According to LDA, α-quartz silicon dioxide has a mean atomic volume of 12.3 A^3/atom. Experimentally, it has a volume of 12.56 Å³/atom (diffraction). According to WC, tetragonal NiCoGeSi (P4mm) has a calculated VBM–CBM gap of 0.00 eV. At the PBEsol level, monoclinic FeLi2S3 (C2/m) shows a N(E) within ~0.4 eV of EF of 0.538 states/eV per atom, a spin polarisation near the Fermi level of -67.98 % and a max. atomic spin moment ms of 1.638 μ_B. At the PBEsol level, tetragonal Cr5B3 (I4/mcm) (-2.4% uniaxial strain along [001]) shows a N(E) within ~0.4 eV of EF of 0.758 states/eV per atom. At the LDA level, PtCu (P4/mmm) shows a mean atomic volume of 12.9 A^3/atom. According to optB88-vdW, Sb2Te3 (R-3m) (-2% biaxial strain in the (0001) plane) has an energy difference ΔE with respect to the unstrained lattice of 5.632 meV/atom and an average in-plane stress (tensile positive) of -1.328 GPa. According to PBE, trigonal SnSi3 (P3) (remark: doubtful) has a CBM effective mass of 0.29 mₑ. At the PBEsol level, a sheet of MoWSe4 (+1.2% uniaxial strain in its plane, at right angles to a shortest lattice vector) shows an energy difference ΔE with respect to the unstrained lattice of 1.451 meV/atom and a uniaxial membrane stress (negative in compression) of 1.376 N/m. According to r2SCAN, monoclinic VTiO4 (P2_1/c) (+0.5% biaxial strain in the (001) plane) has a max. atomic spin moment ms of 0.985 μ_B. According to r2SCAN+rVV10, trigonal Al4In2N3Sb3 (P3m1) has a N(E) within ~0.4 eV of EF of 0.260 states/eV per atom. According to r2SCAN, nickel (started as fcc) has a magnetic moment of 0.70 μB per atom. When Ni (Fm-3m) is measured, the saturation moment per atom is 0.616 μB (fcc, ground state, T = 0). At the PBE level, ZnPb2WO5 (P3m1) shows a N(E) within ~0.2 eV of EF of 0.464 states/eV per atom. According to SCAN, delta-H3AlO3 (+1% biaxial strain in the (001) plane) has a calculated VBM–CBM gap of 6.22 eV. According to PBE, orthorhombic RuZrN (Pmn2_1) has a mass density of 8.446 g cm⁻³, a ⟨dNN⟩ of 2.128 Å, a length of lattice vector a of 3.237 Å, a length of lattice vector b of 4.987 Å, a cell parameter along the c axis of 5.025 Å and an avg. NN distance at the Ru site (3 neighbors) of 2.084 Å. According to PET-OMat-S (machine-learned potential), monoclinic germanium carbide (Cm) has a mean atomic volume of 12.4 A^3/atom. At the optB86b-vdW level, a sheet of manganese thiophosphate (on the lattice of MnPSe3) shows a CBM depth below vacuum of 5.39 eV.